Simulation summary

crystal	symmetry	case	functional	formation energy per atom [eV per atom]	measured
ScRh3B2	C2/c, No. 15	-	r²SCAN	-0.7	-
Ca4Si3O9(OH)2	Ama2	-	r²SCAN	-3.0	-
Ti4CdInC2	P-6m2, No. 187	-	GGA-PBEsol	-0.7	-
PbTa2O6	P4/m	-	HSE	-2.6	-
CrNbN2	P63/mmc, No. 194	-	r²SCAN	-1.0	-
Bi2Te3	R-3m, No. 166	-	HSE06+D3	-0.3	formation enthalpy = -79.21 kJ/mol (powder, 298 K, EMF of concentration cells)
CaPbTi2O6	Cmc21, No. 36	-	r²SCAN	-3.0	-
Ba4N2BrF	R-3m, No. 166	-	r2SCAN+rVV10	-1.8	-
ZrBeGa	P-6m2, No. 187	-	GGA-PBEsol	-0.5	-
Zr2Tc3Co	R-3m	no spin	r²SCAN	-0.3	-
CaMgHg2	Fm-3m, No. 225	-	r²SCAN	-0.5	-
Cu2PtBr6	R-3, No. 148	-	r2SCAN+rVV10	-0.4	-
Na3AgO2	Ibam, No. 72	-	r²SCAN	-1.2	-
Nd2TiN2S2	Fmm2	-	r²SCAN	-2.1	-
CaPdGa2	Cmcm, No. 63	-	r²SCAN	-0.7	-
CaI2	Pbcn, No. 60	-	r2SCAN+rVV10	-1.8	CaI2 (P-3m1): formation enthalpy = -535 kJ/mol (298 K)
LaCu5PO	P4/nmm, No. 129	-	r2SCAN+rVV10	-1.0	-
ScTiTc2	Fm-3m	-	GGA-PBEsol	-0.2	-
MoBeSi	P4/nmm, No. 129	-	r²SCAN	0.2	-
Ca3MgTiN4	Pnna, No. 52	-	r²SCAN	-1.3	-
ScZrTc	I4mm, No. 107	-	r2SCAN+rVV10	-0.2	-
NaAuTe	Cmme	-	r2SCAN+rVV10	-0.5	-
Rb4Hf3Se14	C2/c, No. 15	-	r2SCAN+rVV10	-1.2	-
Mg2Ni3Sn2	R3m, No. 160	-	r²SCAN	-0.3	-
W4Cr	I4/m, No. 87	-	r²SCAN	0.1	-
SiI	P63/mmc	-	vdW-DF3-opt2	-0.1	-
β-SnF2	P212121, No. 19	-	r²SCAN	-2.4	SnF2 (monoclinic, C2/c): formation enthalpy = -649 kJ/mol
La2Cu2Br	P-6m2, No. 187	-	r²SCAN	-0.8	-
ThBC	Cmcm, No. 63	-	r2SCAN+rVV10	-0.5	-
WTcSb	F-43m, No. 216	-	r²SCAN	0.2	-
BaPtCd2	Cmcm, No. 63	-	r²SCAN	-0.6	-
LuCu2Se2I	R-3m	-	HSE	-1.0	-